DFT results

We ran GGA-PBE on a (112̄0)-oriented Cd₂SeTe surface (space group P3m1) (8.9 Å film) and found that its IP is 5.53 eV. We ran r²SCAN on a (001)-oriented AuTeI surface (space group P2₁/c) (10.7 Å film) and found that its IP is 6.20 eV. When the (11-20) surface of CdZnO2 (space group P3m1) (10.1 Å film) is calculated with PBEsol0, the IP is 7.06 eV. We ran r²SCAN on a (112̄0)-oriented GeSi₃ surface (space group R3m) (3.9 Å film, hydrogen-capped) and found that its IP is 5.20 eV. When a two-dimensional structure of SnSSe (space group P6₃mc) (2 layers) is calculated with HSE06@PBE (remark: doubtful), the IP is 6.86 eV. We ran GGA-PBE on a (110)-oriented InSb-I surface (9.1 Å film) and found that its IP is 4.48 eV. In the lab, the (110) surface of InSb (F-43m) shows an ionisation energy of 4.77 eV (single crystal, (110) face, photoelectric threshold). When a two-dimensional structure of Bi₂Sb₂Se₃Te₃ is calculated with HSE03 (remark: doubtful), the IP is 5.86 eV. When the (11-20) surface of CaTlScN2 (space group R3m) (6.8 Å film) is calculated with rev-vdW-DF2, the IP is 3.94 eV. We ran PBEsol+D3 on a (110)-oriented NaCl-type BaSe surface (6.9 Å film) and found that its IP is 3.48 eV. In the lab, BaSe (cubic, Fm-3m) shows an ionisation energy of 4.7 eV (298 K, photoelectric threshold). When a (110)-oriented zinc-blende SiGe surface (5.9 Å film, hydrogen-capped) is calculated with PBE0@PBE, the IP is 5.38 eV. When a (112̄0)-oriented Cs₆O₂ICl surface (space group P6̄m2) (12.2 Å film) is calculated with LDA, the IP is 2.27 eV. When a (112̄0)-oriented Ga₃AlAs₄ surface (space group P3m1) (6.0 Å film) is calculated with HSE06+D3(BJ), the IP is 5.76 eV. When a (001)-oriented GeSiO₄ surface (space group P4̄2₁m) (5.6 Å film) is calculated with LDA, the IP is 8.20 eV. We ran HSE06@PBE on a sheet of Bi2SSe2 (space group R-3m) (2 layers) and found that its IP is 5.80 eV. We ran SCAN on a (110)-oriented LaOF surface (space group F4̄3m) (10.2 Å film) and found that its IP is 4.92 eV. We ran revPBE on a (0001)-oriented corundum-type In₂O₃ surface (space group R3̄c) (4.9 Å film) and found that its IP is 5.33 eV. In the lab, In2O3 (Ia-3) shows an ionisation energy of 8.15 eV. When a (110) slab of cubic diamond (C) (8.8 Å film, hydrogen-capped) is calculated with GGA-PBEsol, the IP is 3.14 eV. We ran HSEsol on a (010)-oriented InSc₂BN₄ surface (space group Cm) (8.6 Å film) (remark: doubtful: the cells may differ in a second way, such as a distortion that only some of them made, so their differences needn't come from the stated change) and found that its IP is 4.67 eV. When a (100)-oriented Mg₂SnSiN₄ surface (space group I4̄) (4.7 Å film) is calculated with HSE06@PBE, the IP is 5.21 eV. When a (010)-oriented GaAl₃N₄ surface (space group Cm) (7.8 Å film) is calculated with HSE06@PBE, the IP is 6.59 eV. When the (11-20) surface of CuPt-ordered InGaSb2 (space group R3m) (11.4 Å film) is calculated with HSE, the IP is 4.90 eV. When a (112̄0)-oriented ScInAlN₃ surface (space group P3m1) (6.2 Å film) is calculated with GGA-PBE, the IP is 4.25 eV. We ran r²SCAN on a sheet of Ga2TeS (remark: doubtful) and found that its IP is 5.07 eV. We ran HSE06@PBE on a (110)-oriented AlSb surface (space group F4̄3m) (13.1 Å film) and found that its IP is 5.12 eV. As measured, it has an ionisation energy of 5.22 eV ((110) face). When a (001) slab of stishovite (SiO₂) (6.7 Å film) is calculated with LDA, the IP is 7.00 eV. When SiO2 (amorphous) is measured, the ionisation energy is 9.4 eV. When a (101̄0)-oriented wurtzite MgTe surface (4.0 Å film) is calculated with r2SCAN+D3(BJ), the IP is 6.08 eV. We ran GGA-PBEsol on a (101̄0)-oriented HgTe surface (space group P3₂21) (5.2 Å film) and found that its IP is 4.46 eV. Measurements on HgTe (F-43m) find an ionisation energy of 5.5 eV (photoelectric threshold). We ran LDA on a (100)-oriented In₂GaAs₃ surface (space group I4̄m2) (6.2 Å film) and found that its IP is 5.03 eV. When the (100) surface of Pb5S2Se3 (space group I4/mmm) (8.5 Å film) is calculated with GGA-PBE, the IP is 4.52 eV. When a (112̄0)-oriented w-BN surface (7.7 Å film) is calculated with GGA-PBEsol, the IP is 6.68 eV. We ran PBE+D3(BJ) on a (100)-oriented SnGeO₄ surface (space group Cmmm) (9.7 Å film) and found that its IP is 7.61 eV. We ran rev-vdW-DF2 on a two-dimensional structure of ZnGeCl₆ (space group C2) (2 layers) and found that its IP is 7.83 eV.